Benchmark for Sc6OsTe2 (P-62m)

Lattice constant c
- calculated, r²SCAN: 3.883 Å
- measured: 3.864 Å (diffraction)
- measured: 3.915 Å (polycrystal, 295 K, powder X-ray diffraction)

Volume
- calculated, r²SCAN+rVV10: 21.95 Å³/atom
- calculated, r²SCAN: 22.22 Å³/atom
- measured: 21.63 Å³/atom (diffraction)

Lattice constant a
- calculated, r²SCAN: 7.712 Å
- measured: 7.627 Å (diffraction)

Band gap
- calculated, r²SCAN: 0.00 eV
- calculated, r²SCAN+rVV10: 0.00 eV
- measured: 0 eV (a metal, no gap)